DFT results

1. Ba3Fe2CuO8 (Pmmm), on the lattice of Sr3Fe2CuO8: GGA-PBEsol magnetic moment per atom 0.5 μB per atom
2. hexagonal Hf4Ni3 (P6/mmm, no. 191): BEEF-vdW formation energy -0.3 eV atom⁻¹
3. orthorhombic Ti2Mo5Co (Pmmm, no. 47), [100] axis strained uniaxially by +1%: HSE D(E) averaged from about 0.2 eV below to about 0.2 eV above EF 0.543 states/eV per atom, spin polarization ratio near the Fermi energy 20.08 %, maximum local spin moment 1.804 μB
4. hexagonal Sc3CoIn3Ge2 (P-62m, no. 189): HSE atomic volume 19 A^3/atom
5. Cd2PtSn (Cmc21), +1% uniaxial strain along [001]: optB88-vdW D(E) averaged from about 0.2 eV below to about 0.2 eV above EF 0.347 states/eV per atom
6. stannite Cu2CdGeTe4, biaxially strained by +2.4% in the (001) plane, cell otherwise fixed: B3LYP calculated E_gap 0.8 eV
7. tetragonal SiGe3 (P-4m2, no. 115): PET-OMat-S (machine-learned potential) formation energy 0.0 eV atom⁻¹
8. orthorhombic Zr3Bi2Sb (Cmcm, no. 63): HSE D(E) averaged from about 0.4 eV below to about 0.4 eV above EF 0.449 states/eV per atom
9. tetragonal Ag2NiAu (P4/mmm, no. 123), pressurized to 6 GPa: DFT-LDA (remark: doubtful: the average over energy may be far from the value at the Fermi level itself, and can even change the other way) D(E) averaged from about 0.2 eV below to about 0.2 eV above EF 0.550 states/eV per atom
10. tetragonal Pb2LiCuS2F2 (P-4m2, no. 115), biaxially strained by -3.6% in the (001) plane, cell otherwise fixed: HSE calculated Eg (direct) 2.415 eV, mh* (harmonic average over directions) 0.753 m_0, E(ε) − E(0) 25.88 meV/atom, average in-plane normal stress (+ tensile, − compressive) -6.902 GPa
11. CoI3 (C2/m): HSE calculated E_gap 1.6 eV
12. LuNiGa5 (P4/mmm), +4.5% biaxial strain in the (001) plane: r2SCAN+SOC D(E) averaged from about 0.2 eV below to about 0.2 eV above EF 0.373 states/eV per atom, E(ε) − E(0) 33.09 meV/atom, average in-plane normal stress (+ tensile, − compressive) 6.616 GPa
13. monoclinic P2TeSeS (C2/m, no. 12): r2SCAN+D3(BJ) calculated Eg (direct) 0.754 eV
14. WCoPt6 (Fmmm): r²SCAN (remark: doubtful) formation energy -0.2 eV atom⁻¹
15. HfZr2TiO8 (C222), -3% biaxial strain in the (010) plane: MACE-MPA-0 (machine-learned potential) atomic volume 14 A^3/atom
16. cubic Cu7Ge (Fm-3m, no. 225): r²SCAN atomic volume 12 A^3/atom
17. TaPd4 (I4/m): RPA@r2SCAN formation energy -0.4 eV atom⁻¹
18. trigonal MgZnSe2 (P3m1, no. 156): PBEsol+D3 mh* (harmonic average over directions) 0.368 m_0, GH 14.91 GPa, Young's modulus (Voigt–Reuss–Hill average) 41.46 GPa, second-order elastic constant C11 83.66 GPa, second-order elastic constant C12 55.46 GPa
19. tetragonal Mn2Ga5 (P4/mbm, no. 127), -4.5% (001) biaxial strain: r²SCAN atomic volume 14 A^3/atom [experiment: unstrained Mn2Ga5 (P4/mbm): volume = 15.19 Å³/atom (293 K, diffraction)]
20. monoclinic ScTaS4 (P2/m, no. 10), +1.6% (100) biaxial strain: DFT-LDA D(E) averaged from about 0.2 eV below to about 0.2 eV above EF 0.112 states/eV per atom, E(ε) − E(0) 5.067 meV/atom, average in-plane normal stress (+ tensile, − compressive) 2.586 GPa
21. orthorhombic RbKS (Pnma, no. 62): DFT-LDA atomic volume 30 A^3/atom
22. rhombohedral Sc6ZnHgN2 (R32, no. 155): PET-OMat-S (machine-learned potential) atomic volume 17 A^3/atom
23. triclinic Mo2O2ICl7 (P1, no. 1), +0.75% (100) biaxial strain: r2SCAN+rVV10 calculated E_gap 0.8 eV
24. LuGeTeO6 (P312): MACE-MPA-0 (machine-learned potential) (remark: without LO-TO splitting) highest phonon wavenumber at q = 0 (without LO–TO splitting) 603 1/cm